Calculated properties

According to r2SCAN+D3(BJ)-ATM, HgSrPI (Pmm2, #25) (constrained to the SrHgPBr lattice) has a softest optical mode frequency at q = 0 (negative if unstable) of 22.81 1/cm. At the DFT-PBEsol level, Hg$_2$SSe (P3m1, #156) shows a softest optical mode frequency at q = 0 (negative if unstable) of 21.11 1/cm. At the DFT-PBE level, a sheet of VZrSe4 shows a magnetic moment per atom of 0.19 Bohr magnetons per atom. According to HSE06@PBE, AlGaAsSb (R3m, #160) (-0.8% equibiaxial strain in (0001)) has a theoretical VBM–CBM gap of 0.90 eV. According to DFT (LDA), W3ZrS3Se5 (P3m1) has a N(E) within ~0.4 eV of E$_F$ of 0.188 states/eV per atom. According to DFT-PBEsol, Sn$_2$GeSiO$_8$ (P2/m, #10) has a static dielectric constant κ of 13.6. According to PBE0, CdTe (+1.2% strain applied along the [110] axis) has a theoretical VBM–CBM gap of 1.92 eV. Experimentally, unstrained CdTe (zincblende, F-43m) has a band gap of 1.4 eV. According to DFT-PBE, MgSb$_2$O$_5$ (Cmcm, #63) (remark: doubtful: it includes the strain energy of another functional's geometry) has an E$_f$ of -1.51 eV atom⁻¹. At the rigid-ion Morse (force field) level, SiO$_2$ (Fd$\bar{3}$m, #227) shows an atomic volume of 17.0 Å³ per atom. As measured, SiO2 (Fd-3m) has a volume of 15.04 Å³/atom (diffraction). At the DFT-PBEsol level, TiZrHf$_2$O$_8$ (Pm, #6) (-3% equibiaxial strain in (001)) shows a theoretical smallest direct gap of 3.245 eV. At the PET-MAD-S 1.6 (machine-learned potential) level, B2 AgSc (remark: without LO-TO splitting) shows a highest optical phonon frequency at Γ of 162 1/cm. At the DFT-PBEsol level, Ni$_6$VNb (C2/m, #12) (-1% strain applied along the [001] axis) shows a distance from Nb to its farthest first-shell neighbor of 2.557 angstrom and an average transverse strain of 0.391 %. According to DFT-PBE, SnTi$_2$Ba$_3$O$_9$ (P4/mmm, #123) (+2.4% equibiaxial strain in (100)) (remark: doubtful) has a hole effective mass m$_h$* harmonically averaged over directions of 1.307 mₑ. According to DFT (r2SCAN), BiLiI$_4$ (Imma, #74) (-0.5% equibiaxial strain in (001)) has a cell parameter a of 8.588 angstrom, a unit-cell parameter b of 8.802 angstrom, a c-axis length of 12.38 angstrom, a ρ$_{calc}$ of 5.137 g/cm3, a mean nearest-neighbor separation of 3.040 angstrom and a smallest first-neighbour distance of bismuth of 3.065 angstrom. At the rev-vdW-DF2 level, Sb2O3 (Fd-3m) shows an E$_f$ of -1.47 eV atom⁻¹. In experiments on it, the formation enthalpy is -171 kcal/mol, or -1.48 eV/atom (A (low-temperature solid), 298 K). At the DFT-PBEsol level, CrN (Fm$\bar{3}$m, #225) (constrained to the NbN lattice) shows a mean magnitude of the group velocity on the Fermi surface of 2.177 10⁵ m/s, a spin polarization around the Fermi energy of 79.25 % and a maximum atom-resolved spin moment of 2.802 μ_B. When unstrained CrN (NaCl type) is measured, the ordered moment is 2.4 μB (for Cr, low temperature, neutron diffraction). At the hybrid DFT (HSE06) level, Sb$_2$TeSe (P3m1, #156) (constrained to the Bi$_2$TeSe lattice) (remark: doubtful: the gap is so narrow that the bands may be crossed or inverted) shows a theoretical VBM–CBM gap of 0.09 eV. According to DFT-PBE, Pd$_2$SrSb$_2$ (I4/mmm, #139) (at a pressure of 8 GPa) has a N(E) within ~0.2 eV of E$_F$ of 0.365 states/eV per atom. According to PBE+U, Co$_5$Mn$_7$O$_{16}$ (C2, #5) has a maximum atom-resolved spin moment of 4.530 μ_B. According to DFT (r2SCAN), PbCdSSe (Pmm2) has a theoretical VBM–CBM gap of 1.15 eV. At the r2SCAN+SOC level, C49 TiSi$_2$ (Cmcm, #63) (remark: doubtful: it includes the strain energy of another functional's geometry) shows an E$_f$ of -0.55 eV atom⁻¹. In experiments on TiSi2 (Fddd), the formation enthalpy is -171 kJ/mol (solute-solvent drop calorimetry). According to DFT-PBE, wurtzite AlSb (P6$_3$mc, #186) has an atomic volume of 30.1 Å³ per atom. In the lab, AlSb (F-43m) shows a volume of 28.86 Å³/atom (diffraction). At the PET-OMat-S (machine-learned potential) level, AlIn$_3$Cu$_4$O$_8$ (P2/m, #10) (at a pressure of 2 GPa) shows an atomic volume of 13.0 Å³ per atom. At the DFT-PBE level, MgSnN2 (P3m1) shows a bulk modulus K of 114 GPa. At the SevenNet-0 (machine-learned potential) level, NbW3 (P4/mmm) shows an E$_f$ of -0.14 eV atom⁻¹. At the DFT-PBE level, Mo$_2$NbSe$_4$ (C2/m, #12) (+1% strain applied along the [001] axis) shows an atomic volume of 19.5 Å³ per atom. According to DFT-PBEsol, Si$_3$Ge$_3$N$_8$ (Pm, #6) (+0.75% equibiaxial strain in (010)) has a distance from Si to its farthest first-shell neighbor of 1.780 angstrom and an out-of-plane strain normal to (010) of -0.333 %. At the MACE-MPA-0 (machine-learned potential) level, Cu2TaNbO6 (R3) (remark: doubtful) shows an atomic volume of 11.5 Å³ per atom. According to DFT (LDA), marcasite-type FeP$_2$ (Pnnm, #58) (+1.5% equibiaxial strain in (001)) has a strain energy of 9.070 meV/atom and an average in-plane normal stress (+ tensile, − compressive) of 8.011 GPa. According to GFN1-xTB (tight binding), Mo3ReS8 (Pmm2) (+1% biaxial strain in the (010) plane) (remark: doubtful: it relaxed to a cell whose proportions differ from the given one's by over 8%) has a N(E) within ~0.4 eV of E$_F$ of 0.230 states/eV per atom, a strain energy of 1.901 meV/atom and an average in-plane normal stress (+ tensile, − compressive) of 1.749 GPa. According to revTPSS, Li2PtOsO6 (R-3) has a N(E) within ~0.2 eV of E$_F$ of 0.426 states/eV per atom. According to PET-MAD-S 1.6 (machine-learned potential), PbSc$_3$C (Pm$\bar{3}$m, #221) (-0.75% equibiaxial strain in (001)) has an atomic volume of 18.6 Å³ per atom.